DFT results

Formula	Space group	System	Method	Remark	Volume [Å^3/atom]	lab value
wurtzite LiF	-	(11-20) biaxial strain, ε = +2%	CHGNet 0.3.0 (machine-learned potential)	-	10.8	unstrained LiF (Fm-3m): volume = 8.17 Å³/atom (diffraction)
cubic MoC	Fm-3m, no. 225	-	PBE	-	10.4	-
Ba1 Hf2 O6 Sr1	Amm2, no. 38	-	r2SCAN	-	14.1	-
Lu1 Ni4 Si4 Y1	C2/m, no. 12	(001) biaxial strain, ε = -1.5%	PBE	-	14.6	-
PbSnO3	P4mm	-	r2SCAN	doubtful	13.7	PbSnO3 (Fd-3m): volume = 15.39 Å³/atom (diffraction)
Fe6SnGe2Si3	P3m1	+3.6% uniaxial strain along [0001]	SevenNet-0 (machine-learned potential)	-	14.2	-
Ge2 La1 Pd2	I4/mmm, no. 139	-	PBEsol	-	19.0	-
Hf4 N5 Nb1	I4/mmm, no. 139	-	PET-MAD-S 1.6 (machine-learned potential)	-	11.5	-
Ba2PdWO6	Fm-3m	-	r2SCAN	-	14.1	-
Mo1 Nb1 S3 Se1	P3m1, no. 156	-	rev-vdW-DF2	-	19.1	-
ordered Ge0.25Si0.75O2	P312, no. 149	ordered, space group P312, 50% unlike pairs	PBEsol	-	16.3	-
In3Al5As8	Cm	-	PET-OMat-S (machine-learned potential)	-	25.6	-